First-principles data

According to LDA, the (010) surface plane of silver aluminum telluride (Ag₂AlTe₃) in Cc, no. 9 (t_film = 19.9 Å) has a theoretical VBM–CBM gap of 0.00 eV.
At the TASK level, Br₂ICl in C2/m, no. 12 shows a theoretical VBM–CBM gap of 1.55 eV.
At the r2SCAN+SOC level, the (101̄0) surface plane of La₂PdAl₆ intermetallic in P3̄m1, no. 164 (t_film = 10.5 Å) shows a theoretical VBM–CBM gap of 0.00 eV.
According to r2SCAN, the (110) surface plane of PtNi₂CuAl₂ intermetallic in P4mm, no. 99 (t_film = 6.2 Å) has a theoretical VBM–CBM gap of 0.00 eV.
At the HSE06 level, the (110) surface of Co2PdNi2 in I4/mmm (3.6 Å film) shows a theoretical VBM–CBM gap of 0.00 eV.
At the r2SCAN+rVV10 level, the (112̄0) surface plane of lutetium copper oxide (LuCuO₂) in R3̄m, no. 166 (t_film = 3.4 Å) shows a theoretical VBM–CBM gap of 2.47 eV.
According to HSE06, the (11-20) surface of YbHgSn in P63mc (4.8 Å film) has a theoretical VBM–CBM gap of 0.00 eV.
At the OFR2 level, HfSiC₂(010) surface in Pmc2₁, no. 26 (t_film = 18.6 Å) shows a theoretical VBM–CBM gap of 0.34 eV.
According to PBEsol, V₄Mo₅ intermetallic in I4/mmm, no. 139 has a theoretical VBM–CBM gap of 0.00 eV.
At the HSEsol level, the (010) surface plane of beryllium zinc selenide (BeZnSe₂) in Pmn2₁, no. 31 (t_film = 7.6 Å) shows a theoretical VBM–CBM gap of 3.53 eV.
At the r2SCAN level, Zr₄SnC₂Sb in P6̄m2, no. 187 shows a theoretical VBM–CBM gap of 0.00 eV.
At the LDA level, the (11-20) surface of NiAgAl3 in R3m (4.2 Å film) shows a theoretical VBM–CBM gap of 0.00 eV.
According to HSE12s+SOC, Ba2CaMoO6 in C2/m has a theoretical VBM–CBM gap of 3.74 eV.
According to PBEsol, silver mercury bromide (Ag₂HgBr₄) in I4̄2m, no. 121 has a theoretical VBM–CBM gap of 0.96 eV.
According to HSE06, the (010) surface plane of niobium ruthenium phosphide (NbRuP) in Pnma, no. 62 (t_film = 3.7 Å) has a theoretical VBM–CBM gap of 0.00 eV.
According to HSE06, In₂BiSbO₄ in P2/m, no. 10 has a theoretical VBM–CBM gap of 0.00 eV.
At the HSE12s level, the (110) surface plane of YZrCo₂ intermetallic in P4/mmm, no. 123 (t_film = 4.5 Å) shows a theoretical VBM–CBM gap of 0.00 eV.
At the HSE03 level, magnesium yttrium sulfide (MgY₂S₃) in I4/mmm, no. 139 shows a theoretical VBM–CBM gap of 0.00 eV.
At the PBEsol level, the (110) surface of Pt3Cu2 in P4/m (8.6 Å film) shows a theoretical VBM–CBM gap of 0.00 eV.
According to HSE06, the (001) surface plane of Ta₂W intermetallic in I4/mmm, no. 139 (t_film = 4.9 Å) has a theoretical VBM–CBM gap of 0.00 eV.
According to HSE03, hexagonal close-packed Ba(101̄0) surface (t_film = 15.0 Å) has a theoretical VBM–CBM gap of 0.00 eV. Experiment gives bulk Ba (Im-3m) a band gap of 0 eV (a metal, no gap).
At the HSE06 level, the (100) surface plane of palladium selenide (Pd₃Se) in Cmcm, no. 63 (t_film = 11.5 Å) shows a theoretical VBM–CBM gap of 0.00 eV.
At the PBE0 level, Zr₂SO₃I₄ in P1, no. 1 shows a theoretical VBM–CBM gap of 3.82 eV.
At the BEEF-vdW level, the (112̄0) surface plane of Ir₃Co intermetallic in R3̄m, no. 166 (t_film = 6.7 Å) shows a theoretical VBM–CBM gap of 0.00 eV.